1. Sc₄S₂TeSeH₄ in C2/m, #12: r²SCAN (remark: doubtful) relative permittivity εr (electronic contribution, averaged over directions) 11.08, long-wavelength index of refraction (isotropic average) 3.328
2. MgCd₂Zn₂O₅ in R3m, #160, under biaxial strain of -2% in the (101̄0) plane: HSE06 computed direct gap Eg,dir 1.766 eV, E(ε) − E(0) 6.014 meV per atom, average in-plane stress (tensile positive) -3.512 GPa
3. MoV₂N in C2/m, #12: WC average DOS within approximately ±0.2 eV of the Fermi level 0.757 states/eV per atom, Fermi velocity averaged over the Fermi surface 3.590 10⁵ m/s
4. RuAl2 in Fddd: LAK computed VBM–CBM gap 0.28 eV; vs measured: band gap = 0.3 eV (polycrystal, 95% dense, Arrhenius fit of resistivity above 500 K)
5. MgSnO₃ (magnesium metastannate) in Pnma, #62: TASK computed direct gap Eg,dir 3.935 eV
6. Rh₂AgCu₃ in P4/mmm, #123: HSE06 computed VBM–CBM gap 0.00 eV
7. CaSiTeO₆ in P312, #149: optPBE-vdW elastic stiffness constant C33 139.8 GPa, elastic stiffness constant C44 50.39 GPa, ν (Hill average) 0.268, polycrystalline longitudinal sound velocity 6.837 km s⁻¹, transverse wave speed cT in a polycrystalline solid 3.851 km s⁻¹, Debye temperature ΘD from the average sound velocity 553.8 K
8. MnInNO in Pmc2₁, #26, in the MgInNO lattice: MACE-MPA-0 (machine-learned potential) (remark: without LO-TO splitting) top zone-centre optical mode 516 cm⁻¹
9. tetragonal β-bismuth trioxide: PBEsol relative permittivity εr (electronic contribution, averaged over directions) 6.721, long-wavelength index of refraction (isotropic average) 2.592, refractive index difference ne − no 0.052; vs measured: Bi2O3 (P21/c): refractive index = 2.45 (at 589 nm)
10. YSeI in Pmmn, -2% biaxial strain in the (001) plane: sX-LDA computed VBM–CBM gap 2.51 eV
11. chalcopyrite copper gallium ditelluride in I4̄2d, #122, ε = +1.5% along [001], all other strain components zero: MACE-MPA-0 (machine-learned potential) lowest optical phonon frequency at Γ (imaginary shown as negative) 61.57 cm⁻¹
12. Zr4GaC2S in P-6m2: PBEsol volume 15.8 A^3/atom